formula	symmetry	system	method	remark	theoretical smallest direct gap [eV]	measured
pyrite-type tin(IV) oxide	Pa-3	-	vdW-DF-cx	-	0.633	SnO2 (rutile, P42/mnm): band gap = 3.8 eV (powder, UV-vis-NIR diffuse reflectance)
InGaO3	R32	-	PBE0@PBE	-	3.759	InGaO3 (β-Ga2O3 type, C2/m): band gap = 3.3 eV (approximate)
Sn3Se4S2	-	2D sheet	GGA-PBE	-	1.257	-
tin monotelluride (SnTe)	-	2D sheet, -0.75% uniaxial strain in its plane, at right angles to a shortest lattice vector	HSE06@PBE	doubtful: the k-points may have missed a band edge, or a crossing of bands	0.889	-
GeSiO4	C2	+0.8% biaxial strain in the (001) plane	GLLB-SC	-	7.904	-
MoSeTe	P3m1	+0.75% biaxial strain in the (0001) plane	PBE0@PBE	-	1.831	-
cubic scandium(III) nitride	-	-	optB88-vdW	doubtful: the gap is so narrow that the bands may be crossed or inverted	0.934	smallest direct gap = 2.1 eV (rock-salt)
SnGeSi4O12	C2	-	HSE06@PBE	-	5.704	-
zinc-blende GaP	F-43m	-	GGA-PBE	-	1.548	smallest direct gap = 2.77 eV (E0 transition)
magnesium monoxide (MgO)	-	+3% uniaxial strain along [111]	WC	-	4.366	unstrained MgO (rock-salt, Fm-3m): band gap = 7.8 eV (approximate)
zinc monoselenide (ZnSe)	-	-	GLLB-SC	-	2.078	band gap = 2.7 eV (p-type)
cubic SrHfO3	Pm-3m	at 9 GPa	PBE0@PBE	-	6.578	SrHfO3 (Pnma): band gap = 6.1 eV (film, spectroscopic ellipsometry)
Ta3NbO10	Pmm2	-	GGA-PBE	-	2.474	-
BST 50/50 (BaSrTi2O6)	Fm-3m	+2.4% biaxial strain in the (001) plane	GGA-PBEsol	-	1.681	BaSrTi2O6 (alloy, Pm-3m): smallest direct gap = 3.96 eV (film, optical transmittance)
InAlN2	P3m1	+1% biaxial strain in the (0001) plane	RPBE+D3	-	1.120	Al0.5In0.5N (alloy, wurtzite, P63mc): optical gap = 2.56 eV (film, sputtered on sapphire, degenerate n-type 10^20-10^21 cm-3, Burstein-Moss shifted)
AgHZnP2O7	P-1	on the lattice of NaHZnP2O7	GGA-PBE	-	2.675	-